Computed values

HSE06 gives Al2Ga2S5Se [C2] a lowest optical phonon frequency at Γ (imaginary shown as negative) of 84.55 cm⁻¹. r2SCAN predicts that Y2Se3 [C2/m] (-1.5% biaxial strain in the (001) plane) has a lowest optical phonon frequency at Γ (imaginary shown as negative) of 78.68 cm⁻¹. LDA predicts that Li2TaBiO6 [R3] has a lowest optical phonon frequency at Γ (imaginary shown as negative) of 153.7 cm⁻¹. vdW-DF3-opt1 gives InN [F-43m] (biaxial ε∥ = -3%, (110) plane) a lowest optical phonon frequency at Γ (imaginary shown as negative) of 463.2 cm⁻¹. r2SCAN predicts that CoPd8 [I4/mmm] has a lowest optical phonon frequency at Γ (imaginary shown as negative) of 113.4 cm⁻¹. PBEsol predicts that BaB2GeO6 [R-3] has a lowest optical phonon frequency at Γ (imaginary shown as negative) of 100.8 cm⁻¹, a mean electronic dielectric constant ε∞ of 3.338, a directionally averaged lattice thermal conductivity κL at room temperature of 5.586 W/mK, a κ_lat ⊥ c at room temperature of 6.770 W/mK, a phonon thermal conductivity along the c-axis at room temperature of 3.217 W/mK and a κl,avg (300 K, no isotope scattering) of 5.649 W/mK. PBEsol gives MgHf3N4 [Pm-3m] a lowest optical phonon frequency at Γ (imaginary shown as negative) of 139.7 cm⁻¹, a dimensionless electron–phonon coupling λel-ph of 0.442 and an electron mean free path at room temperature of 9.762 nm. PBEsol predicts that wurtzite AlAs [P63mc] (ε_[0001] = +2.4%, uniaxial) has a lowest optical phonon frequency at Γ (imaginary shown as negative) of 70.33 cm⁻¹, a directionally averaged lattice thermal conductivity κL at room temperature of 59.23 W/mK, a κ_lat ⊥ c at room temperature of 58.57 W/mK, a phonon thermal conductivity along the c-axis at room temperature of 60.55 W/mK and a κl,avg (300 K, no isotope scattering) of 59.23 W/mK. Measurements on unstrained AlAs (F-43m) find a thermal conductivity of 98 W/(m K) (300 K) and a thermal conductivity of 0.91 W/(cm K), or 91 W/(m K). Measurements on unstrained AlAs (zincblende, F-43m) find a thermal conductivity of 91 W/(m K) (298 K). HSE06 predicts that V2MoN3 [R32] (on the lattice of Ta2MoN3) has a lowest optical phonon frequency at Γ (imaginary shown as negative) of 154.1 cm⁻¹. SOGGA gives Ru2GaAl [Fm-3m] (same cell size and shape as Co2GaAl) a lowest optical phonon frequency at Γ (imaginary shown as negative) of 258.2 cm⁻¹. r2SCAN gives Cu2SiS3 [Cmc21] (biaxial ε∥ = +0.75%, (010) plane) a lowest optical phonon frequency at Γ (imaginary shown as negative) of 69.57 cm⁻¹, a mean electronic dielectric constant ε∞ of 7.841 and a long-wavelength index of refraction (isotropic average) of 2.800. PBEsol gives CsGeO6I [P312] a lowest optical phonon frequency at Γ (imaginary shown as negative) of 54.18 cm⁻¹, a mean electronic dielectric constant ε∞ of 3.145, a long-wavelength index of refraction (isotropic average) of 1.774 and a signed birefringence (nε − nω) of -0.211. PBEsol+D3(BJ) gives Be6S5O [P31m] a lowest optical phonon frequency at Γ (imaginary shown as negative) of 169.9 cm⁻¹, a mean electronic dielectric constant ε∞ of 5.392, a long-wavelength index of refraction (isotropic average) of 2.322 and a signed birefringence (nε − nω) of 0.024. HSEsol gives BaSrCdAs2 [Cmc21] a lowest optical phonon frequency at Γ (imaginary shown as negative) of 63.47 cm⁻¹. PET-MAD-S 1.6 (machine-learned potential) predicts that SrSnS2 [Cm] has a lowest optical phonon frequency at Γ (imaginary shown as negative) of -62.59 cm⁻¹. r2SCAN gives ZnCN2 [I-42d] (at 4 GPa) a lowest optical phonon frequency at Γ (imaginary shown as negative) of 51.17 cm⁻¹.